CeOsSi (P4/nmm): calculated and measured properties

Volume: calculated: r2SCAN meta-GGA 20.44 Å³/atom | experiment: 20.02 Å³/atom (diffraction)